DFT results

Nb2CrSi6 (C222, orthorhombic) by GGA-PBEsol => V/N 13.5 Å^3/atom
Hf2TiWSi4 (Pmmm, orthorhombic), under 12 GPa by SCAN => density of states within about 0.2 eV of the Fermi energy 0.473 states/eV per atom
niobium phosphide (I41md, tetragonal) by AM05 => bulk modulus 205 GPa; vs lab value: bulk modulus = 207 GPa (synchrotron XRD in a diamond anvil cell)
fluorite-type SiO2 (Fm-3m) by GGA-PBEsol => energy relative to the P3221 phase 1141 meV per atom
niobium diselenide, atomically thin sheet by GGA-PBEsol (remark: without LO-TO splitting) => highest optical phonon frequency at Γ 295 1/cm
LaScO3 (P63/mmc), +3% uniaxial strain along [0001] by GGA-PBEsol => average strain perpendicular to the loading direction -0.910 %
MgZn (Pmma, orthorhombic) by r²SCAN => density of states within about 0.2 eV of the Fermi energy 0.261 states/eV per atom, avg. Fermi velocity vF 10.22 10⁵ m/s
aluminum niobate (I-4m2, tetragonal) by GGA-PBEsol => Debye temperature derived from elastic moduli 573.7 K
CoPdGe2 (P21, monoclinic), biaxial ε∥ = -1%, (001) plane by SevenNet-l3i5 (machine-learned potential) => V/N 14.5 Å^3/atom
PbAl2ZrO6 (P4/mmm) by SCAN => conduction-band effective mass 0.72 m_0
Hg2Zn5STe6 (R3m, rhombohedral) by GGA-PBE => density 6.003 g/cc, average nearest-neighbor distance 2.651 Å, lattice parameter a 4.394 Å, c-axis lattice parameter 75.71 Å, avg. NN distance at the Hg site (4 neighbors) 2.817 Å
Bi4S3Te3, atomically thin sheet, +3% in-plane uniaxial strain perpendicular to the shortest lattice vector, other dimensions fixed by GGA-PBE => calculated band-gap energy 0.89 eV
manganese selenide (P63/mmc, hexagonal) by GGA-PBE (remark: not the ground state) => density of states within about 0.2 eV of the Fermi energy 0.761 states/eV per atom, avg. Fermi velocity vF 3.898 10⁵ m/s, spin polarisation of the electronic states near the Fermi level -6.19 %, largest local magnetic moment (spin contribution) 3.641 μB
IrCu2Al3 (Fmm2), on the lattice of CoCu2Al3 by GGA-PBEsol => density of states within about 0.2 eV of the Fermi energy 0.345 states/eV per atom
Nb2Cr2Ni2C (I-4m2, tetragonal) by GGA-PBE => magnetization M 0.02 μ_B/atom
lithium indium telluride (R3m, rhombohedral) by rev-vdW-DF2 => V/N 33.3 Å^3/atom
lautite (CuAsS) (Pnma), +2.25% biaxial strain in the (001) plane, other dimensions held by GGA-PBEsol => average nearest-neighbor distance 2.294 Å, minimum distance from S to its nearest neighbors 2.289 Å, longest S bond length in the first coordination shell 2.303 Å
1T-SnSe2 (P-3m1), -0.5% biaxial strain in the (0001) plane by MACE-MPA-0+D3(BJ) (machine-learned potential) => V/N 25.6 Å^3/atom; vs lab value: unstrained SnSe2 (P-3m1): volume = 25.73 Å³/atom (diffraction)
rutile titanium dioxide, biaxial ε∥ = +1%, (001) plane by r²SCAN+D3(BJ) => static dielectric constant κ 669.6; vs lab value: unstrained TiO2 (rutile, P42/mnm): static permittivity = 85 (ceramic)
Al4As3Sb (Pmm2), -0.8% biaxial strain in the (100) plane by GGA-PBE => calculated band-gap energy 0.90 eV
NbTi3O8 (C222, orthorhombic) by SevenNet-0 (machine-learned potential) => modulus of rigidity (Hill average) 36.84 GPa, VRH-averaged elastic modulus E 102.5 GPa
W3MoTe8 (P-6m2, hexagonal), biaxial ε∥ = +3%, (0001) plane by HSE06@PBE => calculated minimum vertical band gap 1.188 eV
RuCoSn2 (P21, monoclinic), biaxial ε∥ = -0.5%, (010) plane by GGA-PBE => lattice parameter a 5.095 Å, b-axis length 5.170 Å, c-axis lattice parameter 5.119 Å, density 9.788 g/cc, average nearest-neighbor distance 2.632 Å, minimum distance from Ru to its nearest neighbors 2.643 Å
BaSrZr2O6 (Amm2, orthorhombic), +2.4% uniaxial strain parallel to [001] by r²SCAN => conduction-band effective mass 0.54 m_0